Sc2Si2O7 (C2/m): calculated and measured properties

### Lattice thermal conductivity at 300 K
| source | value | notes |
|---|---|---|
| lab | 9.3 W/(m K) | thermal conductivity, polycrystal, 295 K, steady-state thermoreflectance |
| Boltzmann equation in PET-OMat, on a structure that the potential relaxed and DFT didn't, by the Boltzmann equation in a learned potential | 8.63 W/(m K) | calculated |
| Boltzmann equation in PET-MAD, on a structure that the potential relaxed and DFT didn't, by the Boltzmann equation in a learned potential | 10.22 W/(m K) | calculated |